KNbO3 (Pm-3m) by r2SCAN0 -> effective isotropic shear modulus μ 137 GPa, isotropic modulus of elasticity E 338 GPa, ν_iso 0.237, C11 463 GPa, C12 90.3 GPa, C13 90.3 GPa [expt.: C11 255 GPa (cubic, high-temperature cubic phase), C12 80 GPa (cubic perovskite)]
molybdenum (Im-3m, no. 229) by optB86b-vdW -> sound velocity, longitudinal 6.50 km s⁻¹, shear wave velocity 3.45 km s⁻¹, Debye temperature 458 K [expt.: longitudinal speed of sound 6.37 km/s (bcc, at 2.25 MHz), transverse speed of sound 3350 m/s (bcc), Debye temperature 380 K (bcc, 298 K)]
cesium tetrachlorocuprate(II) (Pnma, no. 62) by r2SCAN+rVV10, at 300 K with vibrations -> V/N 32.8 Å^3/atom [expt.: volume 32.85 Å³/atom (diffraction)]
weissbergite (TlSbS2) (P-1), on the r2SCAN+rVV10 structure by r2SCAN+rVV10 with independent particles and G0W0's gap -> high-frequency dielectric constant 8.84 [expt.: electronic permittivity 10.732 (300 K, refractive index dispersion)]
orthorhombic iron ditelluride by DFT (LDA) -> formation energy from the elements -0.25 eV per atom [expt.: formation enthalpy -17.2 kcal/mol, or -0.249 eV/atom (298 K)]
hcp scandium by rev-vdW-DF2 -> compression modulus 57 GPa [expt.: bulk modulus 58.4 GPa (hcp, 298 K)]
BaY2ZnO5 (Pnma) by revPBE -> high-frequency dielectric constant 4.50
BGSe (Pc, no. 7) by vdW-DF3-opt2 -> formation energy from the elements -0.86 eV per atom
Y5Sn3 (P6_3/mcm, no. 193) by r2SCAN+D3 -> magnetic moment per atom 0.00 μB per atom
magnesium bromide (P-3m1, no. 164) by DFT (LDA) -> lattice parameter a 3.764 angstrom, cell parameter along the c axis 6.110 angstrom [expt.: a = 3.815 Å (CdI2 type)]
wurtzite cadmium selenide by hybrid DFT (HSE06) (remark: the highest of several in any direction) -> LO phonon frequency at Γ 204 cm-1 [expt.: zone-centre LO phonon 210 cm⁻¹ (bulk, Raman)]
Ga4SnS7 (Pc, no. 7), r²SCAN-relaxed geometry by an optimally tuned hybrid with spin-orbit coupling -> calculated energy band gap 3.77 eV [expt.: band gap 3.1 eV (monoclinic)]
MnP-type platinum monogermanide (Pnma, no. 62) by vdW-DF-cx -> V/N 16.3 Å^3/atom [expt.: volume 16.14 Å³/atom (diffraction)]
chalcopyrite cadmium tin arsenide by BEEF-vdW -> V/N 30.1 Å^3/atom
CdFe2O4 spinel ferrite by vdW-DF-cx -> formation energy from the elements -1.22 eV per atom [expt.: formation enthalpy -1065 kJ/mol (298 K)]
B6O (R-3m) by vdW-DF3-opt2 -> V/N 7.3 Å^3/atom [expt.: volume 7.37 Å³/atom (diffraction)]
FeTe2O5Br (P2_1/c, no. 14) by B3LYP -> spin moment at the Fe site 3.91 Bohr magnetons [expt.: ordered moment 4.02 μB (single crystal, for Fe, amplitude of incommensurate modulated moment, combined 1.8 K and 5 K data, neutron diffraction)]
PbHfO3 (Pbam) by LAK -> calculated energy band gap 3.43 eV [expt.: band gap 3.4 eV (perovskite, optical measurement)]
corundum-type rhodium sesquioxide by rVV10 -> formation energy from the elements -0.88 eV per atom [expt.: Rh2O3 (phase not stated): formation enthalpy -383 kJ/mol, or -0.7939 eV/atom (298 K)]
cubanite (CuFe2S3) by PBE+U (remark: in its own antiferromagnetic order) -> magnetic moment per atom 0.00 μB per atom
RbCuZrSe3 (Cmcm, no. 63) by optB88-vdW -> lattice parameter a 3.921 angstrom, lattice parameter b 15.137 angstrom, cell parameter along the c axis 10.250 angstrom [expt.: a = 3.895 Å (single crystal, 293 K, single-crystal X-ray diffraction, on the paper's own axes)]
orthorhombic TiPd martensite by DFT (r2SCAN) -> formation energy from the elements -0.55 eV per atom
alpha-nickel monosulfide by BLYP -> effective isotropic shear modulus μ 17.3 GPa, isotropic modulus of elasticity E 48.9 GPa, ν_iso 0.411, C11 138 GPa, C12 82.7 GPa, C13 58.5 GPa
zirconium triiodide (Pmmn, no. 59) by r2SCAN+rVV10 -> cohesion energy 3.70 eV per atom